DFT results

Formula  Symmetry  Case  Theory  Remark  Result  measured
InAlSTe2  -  I substituting for Te (6-fold site) in a sheet, 25% I  DFT-r2SCAN  doubtful  workfunction 5.14 eV  -
PdNiSi2  Pmc21  (010) surface, 11.7 Å film  DFT-PBEsol  -  γ$_{surf}$ 2.05 J m-2  -
CuPt-ordered In$_{0.5}$Ga$_{0.5}$As(11-20) surface  R3m  6.2 Å film  PBEsol+D3  -  calculated VBM–CBM gap 0.42 eV  bulk In0.5Ga0.5As (alloy, F-43m): band gap 0.75 eV
Al1 Ga2 In1 P4  I-42m  neutral point defect Ga$_\text{In}$, 32-atom cell, from the pure elements  DFT-PBEsol  -  E$_{form}$ -0.37 eV  -
S1 Te1 W1  R3m  -  PBE+D3(BJ)  -  a-axis length 3.326 Å; unit cell dimension c 19.31 Å; ρ 9.246 g/cm^3; mean nearest-neighbor separation 2.523 Å; average spacing between adjacent layers 6.438 Å  -
ordered Sn$_{0.75}$Ge$_{0.25}$(001) surface  C2/c  7.9 Å film  DFT-PBEsol  -  mean nearest-neighbor separation 2.888 Å; geometric slab thickness excluding atomic radii 6.642 Å; shortest interatomic distance 2.603 Å  -
Co1 Mn2 Ni1(110) surface  P4/mmm  6.1 Å film  DFT (LDA)  -  magnetic moment per atom 2.14 Bohr magnetons per atom  -
Ag1 Rb2 Sb1  Cmcm  point defect Mg$_\text{Ag}$, 25% Mg  DFT-HSE06  -  calculated largest E$_g$ near the Fermi energy 1.471 eV; calculated energy of the lowest unoccupied state relative to the highest occupied state 0.000 eV  -
Ga1 O4 Ta1(110) surface  I4$_1$/amd  9.1 Å film  optB88-vdW  -  calculated VBM–CBM gap 3.36 eV  bulk Ga1 O4 Ta1 (P2/c): band gap 4.61 eV (powder, diffuse reflectance)
AuCu  -  (110) film, about 10 Å thick  DFT-PBEsol  -  workfunction 4.92 eV  -
dolomite CaMgC$_2$O$_6$  R-3  neutral point defect V$_\text{C}$, 40-atom cell, from the pure elements  DFT (LDA)  doubtful: it includes the strain energy of another functional's geometry  E$_{form}$ 10.14 eV  -
cubic SrF$_2$(110) surface  -  4.1 Å film  DFT-r2SCAN  -  ionisation energy 7.37 eV  SrF2 (Fm-3m): ionisation energy 10.96 eV (printed as work function, counted from valence band top)
Co4 Mo1 V1  C2/m  -  revPBE  -  volume 12.1 A^3/atom  -
Au1 Cd1 Sb1  F-43m  neutral point defect Cd$_\text{i}$, 24-atom cell  DFT-PBEsol  doubtful: the average over energy may be far from the value at the Fermi level itself, and can even change the other way  mean density of states in a window of roughly ±0.4 eV centred on E$_F$ 0.337 states/eV per atom  -
Mo1 N4 Nb1 Ti2  P-3m1  neutral point defect V$_\text{Mo}$, 32-atom cell, from the pure elements  AM05  doubtful: it includes the strain energy of another functional's geometry  E$_{form}$ 3.22 eV  -
H1 Li1  R-3m  neutral point defect V$_\text{H}$, under -2.4% of biaxial strain in the (111) plane, 54-atom cell  HSE06@PBE  -  calculated largest E$_g$ near the Fermi energy 2.068 eV; calculated energy of the lowest unoccupied state relative to the highest occupied state 1.484 eV; net spin magnetisation per cell 1 μB; largest single-site spin moment (m$_{max}$) 0.025 μB  -